3R-MoTe2 (#160)
functional: r²SCAN+rVV10
bulk modulus: 39 GPa
experimental value: MoTe2 (P63/mmc): bulk modulus = 39.4 GPa (by x-ray diffraction under pressure, on a powder)

Mg8Cu2AgIn3 (#65)
functional: DFT-r2SCAN
density: 4.45 g/cm³
energy above competing phases: 125 meV/atom
cohesive energy: 2.27 eV/atom
states at Fermi level: 0.32 per eV per atom

PbTa2O6 (Pnma), (010) surface
functional: DFT-PBEsol
surface energy: 0.8 J/m²

CaHgO2 (#166)
functional: r²SCANh
computed least direct gap: 4.08 eV
computed band gap with spin-orbit coupling: 3.59 eV
density: 6.59 g/cm³
energy above competing phases: -111 meV/atom

Li6YBi2Sb (#160)
functional: HSE06+D3
net magnetic moment: 0.0 μB per atom

BP4O7N3 (Cc)
functional: r²SCAN, static, by perturbation theory
largest static d for like polarisations: 2.10 pm/V
powder-averaged static d: 1.41 pm/V

Sm3CuGeS7 (#173)
functional: DFT-r2SCAN
electron-phonon coupling λ with 0.1 holes per atom in r2SCAN: 0.34
logarithmic mean energy of the phonons that couple with 0.1 holes per atom in r2SCAN: 14.2 meV
superconducting temperature by anisotropic theory with 0.1 holes per atom in r2SCAN: 0.3 K
superconducting temperature with 0.1 holes per atom in r2SCAN: 0.2 K

C2F6 (R-3)
functional: r²SCAN+rVV10
shear modulus: 6 GPa
Young's modulus: 16 GPa